Calculated properties

At the GW (G₀W₀@PBE) level, tetragonal lead(II) titanate (external pressure of 5 GPa) shows a computed smallest direct gap of 3.476 eV. At the HSE06@PBE level, phase III nitrate of potash (external pressure of 16 GPa) shows a computed smallest direct gap of 5.024 eV. At the DFT (PBE) level, rutile-type zinc(II) fluoride (external pressure of 4 GPa) shows a computed smallest direct gap of 3.490 eV. In experiments on ZnF2 (P42/mnm) at ambient pressure, the band gap is 7.0 eV. At the WC level, cubic red copper oxide (Pn-3m) (external pressure of 20 GPa) shows a computed smallest direct gap of 0.642 eV. As measured, Cu2O (cuprite, Pn-3m) at ambient pressure has a band gap of 2.1 eV. At the HSE06 hybrid DFT level, rhombohedral sodium yttrium sulfide (R-3m) (constrained to the NaInS2 lattice) shows a computed smallest direct gap of 3.807 eV. At the HSE06@PBE level, trigonal indium gallium aluminum phosphide InGaAlP3 (P3m1) (+2.4% axial strain in the [0001] direction) shows a computed smallest direct gap of 1.859 eV. According to r²SCAN0, alpha-elemental boron has a computed smallest direct gap of 3.075 eV. Experimentally, B (amorphous) has a smallest direct gap of 2.08 eV (298 K, onset of direct absorption, tentative assignment, 0.37 um film, optical absorption). According to PBE0@PBE, Ga2AlSb3 (Imm2) has a computed smallest direct gap of 1.702 eV. According to HSE06@PBE, trigonal AlBNP (P3m1) (-1% axial strain in the [11-20] direction) has a computed smallest direct gap of 2.118 eV. According to rSCAN, cubic diberyllium carbide (Fm-3m) has a computed smallest direct gap of 4.629 eV. According to GW (G₀W₀@PBEsol), half-Heusler lithium zinc arsenide (biaxially strained by -3% in the (001) plane) has a computed smallest direct gap of 1.548 eV. Experiment gives unstrained LiZnAs (F-43m) a band gap of 1.51 eV. At the LDA+U level, wurtzite zinc monoxide (-2% axial strain in the [0001] direction) shows a computed smallest direct gap of 1.266 eV. In experiments on unstrained ZnO (wurtzite, P63mc), the band gap is 3.37 eV (bulk). According to HSE06 hybrid DFT, hexagonal diamond Si (P63/mmc) (+1.6% uniaxial strain along [11-20]) has a computed smallest direct gap of 1.501 eV. Experiment gives unstrained Si (phase not stated) a smallest direct gap of 3.4 eV (4.2 K, at Γ point). At the DFT (PBEsol) level, cubic perovskite potassium trifluoromagnesate (external pressure of 9 GPa) shows a computed smallest direct gap of 8.209 eV. According to DFT (PBEsol), rock-salt KBr (Fm-3m) (at 6 GPa) has a computed smallest direct gap of 4.982 eV. Experiment gives KBr (rock salt, Fm-3m) at ambient pressure a band gap of 7.4 eV (mostly low-temperature values). At the HSE06@PBE level, rock-salt SrTe (Fm-3m) (+1.2% biaxial strain in the (111) plane) shows a computed smallest direct gap of 3.197 eV. Experiment gives unstrained SrTe (Fm-3m) a smallest direct gap of 3.6 eV (optical spectroscopy). According to HSE06 hybrid DFT, zinc-blende InP (F-43m) (at 8 GPa) has a computed smallest direct gap of 2.063 eV. Measurements on InP (zincblende, F-43m) at ambient pressure find a band gap of 1.42 eV (0 K). At the r2SCAN meta-GGA level, SiC (P3m1) shows a computed smallest direct gap of 2.616 eV. Experiment gives SiC (cubic, F-43m) a smallest direct gap of 6.0 eV (300 K). According to GW (G₀W₀@PBEsol), cubic gallium monophosphide has a computed smallest direct gap of 2.741 eV. Experimentally, GaP (F-43m) has a smallest direct gap of 2.78 eV (zincblende, 300 K). At the DFT (PBEsol) level, tetragonal InAl2P2Sb (I-4m2) shows a computed smallest direct gap of 0.872 eV. At the HSE06 hybrid DFT level, wurtzite aluminium nitride (-2.25% axial strain in the [11-20] direction) shows a computed smallest direct gap of 5.706 eV. When unstrained AlN (2H, P63mc) is measured, the band gap is 6.2 eV (direct). According to HSE06@PBE, tetragonal magnesium zinc oxide MgZn2O3 (I-4m2) has a computed smallest direct gap of 3.235 eV. Measurements on MgZn2O3 (alloy, P63mc) find a band gap of 3.99 eV (film, optical transmission). According to HSE06@PBE, cubic caesium hexachlorogermanate (Fm-3m) has a computed smallest direct gap of 3.509 eV. At the DFT-LDA level, fluorite-type strontium dichloride (Fm-3m) (external pressure of 1.5 GPa) shows a computed smallest direct gap of 5.113 eV. Experiment gives SrCl2 (Fm-3m) at ambient pressure a band gap of 7.5 eV (Cl K and L2). At the GW (G₀W₀@LDA) level, cubic potassium metatantalate (Pm-3m) (biaxially strained by -3.6% in the (001) plane) shows a computed smallest direct gap of 4.372 eV. Measurements on unstrained KTaO3 (Pm-3m) find a smallest direct gap of 4.15 eV (295 K, spectroscopic ellipsometry). According to GLLB-SC, tetragonal calcium selenate (I41/a) (constrained to the CaMoO4 lattice) has a computed smallest direct gap of 6.216 eV. According to HSE06 hybrid DFT, Al3NP2 (P3m1) has a computed smallest direct gap of 0.844 eV. According to mBJ, tetragonal GeSiC2 (P-4m2) (biaxially strained by -2% in the (100) plane) has a computed smallest direct gap of 2.328 eV. At the r2SCAN meta-GGA level, sphalerite-type cadmium(II) telluride (biaxially strained by +1.2% in the (001) plane) shows a computed smallest direct gap of 1.071 eV. In the lab, unstrained CdTe (F-43m) shows a band gap of 1.44 eV. At the PBE+D3(BJ) level, brucite MgH2O2 (strained +3.6% in shear between [11-20] and [1-100]) shows a computed smallest direct gap of 4.417 eV. According to PBE+D3, SrMg2N2 (P-3m1) has a computed smallest direct gap of 1.644 eV. At the PBE0 level, trigonal AlB2N2P (P3m1) (+1.5% biaxial strain in (0001), no Poisson relaxation) shows a computed smallest direct gap of 3.018 eV.